Calculated properties

According to r2SCAN+U, Cr2SnO6 (P42/mnm) has a net magnetization of 0.44 μB per atom.

According to isotropic Eliashberg theory in r2SCAN, COY₃ (C2/m) (spin-orbit: if heavy) has a r2SCAN superconducting transition temperature from isotropic Eliashberg theory including any spin-orbit correction of 0.0 K.

According to hybrid DFT (HSE06), O₂SnZn (Pca2₁) has a cell volume per atom of 16.5 Å^3/atom.

According to Boltzmann equation in r2SCAN, Se₆Ta₂VW (P6₃22) (temperature: 300) has a mean phonon Γ/ω at 300 K (r2SCAN BTE) of 0.41 % and a coherence fraction κC/(κP + κC) at 300 K from r2SCAN BTE calculations of 1.64 %.

At the r2SCAN, from the optical spectrum level, Mn2Cu4Ga9 (P-3m1) shows a Drude plasma frequency of 4.66 eV.

At the r2SCAN, of the electrons alone, at long wavelengths level, AlAs₈In₇ (F-43m) shows a birefringence δ of 0.000 and an index of refraction of 3.460.

According to r2SCAN+rVV10, Zn5OS4 (I-4) has a cell volume per atom of 17.5 Å^3/atom.

According to hybrid DFT (HSE06), As₃GaO₁₂TiTl₂ (P2₁3) has a computed minimum direct band gap of 4.25 eV.

At the DFT (r2SCAN) level, CuIn₇Na₆Se₁₄ (R3) shows a net magnetization of 0.00 μB per atom.

According to DFT (r2SCAN), BiGaO₅Y₂ (P-6m2) has a bulk modulus K of 140 GPa.

According to r2SCAN+D4, I₇Nb₃S (C2/m) has a cell volume per atom of 35.2 Å^3/atom.

According to r2SCAN+rVV10, AgAuCu₂Dy₄Se₆Sr₄Te₆ (Pm) has a rigidity modulus of 21 GPa and a Young's modulus (Y) of 54 GPa.

At the DFT (r2SCAN) level, Ba₄Bi₃CdO₁₂ (R-3c) shows a ρ_calc of 7.74 g/cm³, an E_compound − E_competing phases of -43 meV/atom, an E_coh per atom of 4.49 eV per atom and a DOS at the Fermi level of 0.08 per eV per atom.

According to DFT (r2SCAN), ScMg3B8 (Fmmm) has a ΔEf of -0.36 eV per atom.

According to Boltzmann equation in r2SCAN+rVV10, MgH₂ (magnesium hydride) (P-3m1) (temperature: 300) has a lattice thermal conductivity (κxx + κyy + κzz)/3 at 300 K (r2SCAN, BTE) of 25.80 W m-1 K-1, a lowest directional κL at 300 K (r2SCAN, phonon BTE) of 3.84 W m-1 K-1, a r2SCAN+rVV10 anisotropy ratio (max/min) of the lattice thermal conductivity at 300 K of 9.6, a mean fractional phonon linewidth ⟨Γ/ω⟩ at T = 300 K from vdW-corrected r²SCAN of 1.5 % and a coherence fraction κC/(κP + κC) at 300 K from r2SCAN BTE calculations of 0.00 %.

At the DFT (r2SCAN) level, CaPt₃Si (P4mm) shows a cell volume per atom of 17.9 Å^3/atom.

At the DFT (r2SCAN) level, Al₃GeN₅Zn (P222₁) (remark: without LO-TO splitting) shows a highest optical phonon frequency at Γ of 870 1/cm.

According to hybrid DFT (HSE06), Ag₂InIrO₄ (P-31m) has a cell volume per atom of 13.9 Å^3/atom.

According to DFT (r2SCAN), the (0001) Cu₁₁GeS₁₅Zn₃ surface (P31m) has a γ_surf of 0.34 J m⁻².

According to r2SCAN, on the structure from HSEsol, of the electrons alone, at long wavelengths, AgAu₄I₅ (C222₁) has a r2SCAN refractive index of 2.332 and an optical birefringence from the r2SCAN functional of 0.402.

According to r2SCAN with independent particles and HSE06's gap, at long wavelengths, Pb₄Zr₃TiO₁₂ (PZT 75/25) (Pm) (gap: HSE06, wavelength: 589, thickness: 500) has a zero-frequency IPA refractive index n(0) of 2.32 and an IPA birefringence Δn(0) in the static limit of 0.045.

According to AMSET without the carriers' screening of phonons (r2SCAN's bands fitted to HSE06's, with spin-orbit coupling), AgB₂CuSe₄ (P222₁) (temperature: 900, bands: hse06, carriers: electrons, doping: 19) has a thermoelectric power from AMSET for 10¹⁹ electrons/cm³ at 900 K of -336 μV K⁻¹, a maximum n-type power factor at 900 K (AMSET) of 10.6 μW/(cm K²), a peak n-type thermoelectric power factor S²σ at 900 K along the most favorable axis, from AMSET of 19.1 μW/(cm K²), an AMSET peak σS² along the most favourable axis divided by σS² along the least favourable axis at equal n-type doping and 900 K of 6.3 and a peak dimensionless figure of merit for electron carriers at 900 K with an assumed phonon thermal conductivity κph of 0.66.

According to DFT (r2SCAN), CLi₂O₂ScY (R3m) has an ε(0) of 47.2.

According to DFT (r2SCAN), 1T-tantalum carbosulfide has a ρ_calc of 8.79 g/cm³, an E_compound − E_competing phases of -49 meV/atom, an E_coh per atom of 6.91 eV per atom and a DOS at the Fermi level of 0.25 per eV per atom.

According to DFT (r2SCAN), NaYF4 (I41/amd) has a ΔEf of -3.99 eV per atom. As measured, NaYF4 (alloy, P-6) has a formation enthalpy of -2311 kJ/mol (298 K, oxide melt solution calorimetry).

According to HSE06, intrinsic part, bands filled at 300 K, AsIn₄Sb₃ (P-43m) has a spin Hall conductivity (HSE06) of 1 ħ/e S/cm and a HSE06 intrinsic SHC for a spin current polarized along its flow direction of 0 ħ/e S/cm.

According to r2SCAN+U, the (201) Hg₂Ni₃O₈ surface (C2/m) (NSP calculation) has a γ_surf of 1.38 J m⁻².

At the G0W0@r2SCAN, with spin-orbit coupling where it matters, averaged at 300 K, over all directions level, OsP₈Ru (P-31c) (start: r²SCAN, carriers: holes) shows an average effective mass of holes in one-shot GW of 0.85 mₑ.

According to DFT-PBEsol, B₂C₂Zr₃ (R-3m) has a rigidity modulus of 197 GPa and a Young's modulus (Y) of 463 GPa.

At the DFT (r2SCAN) level, CaDy3WMn3B16 (Pm) shows a ΔEf of -0.60 eV per atom.

According to r2SCAN, for the best-conducting or the mean polarisation, Cs12BaSn5I12 (P3m1) (wavelength: 555, thickness: 200) (remark: above a zero of ε1 at 1.88 eV that is too damped to count) has a lowest plasmon energy ħω_p (highest-conductivity or averaged polarization) of 9.31 eV.

At the r2SCAN+rVV10 level, AsN₃Zn₂ (Cmc2₁) shows a net magnetization of 0.00 μB per atom.